First-principles data

YNiSb (F-43m), at 3 GPa | BLYP | average volume per atom 22 Å3/atom [expt.: YNiSb (F-43m) at ambient pressure: volume 20.96 Å³/atom (diffraction)]
gamma AlTi | GGA-PBEsol | average volume per atom 16 Å3/atom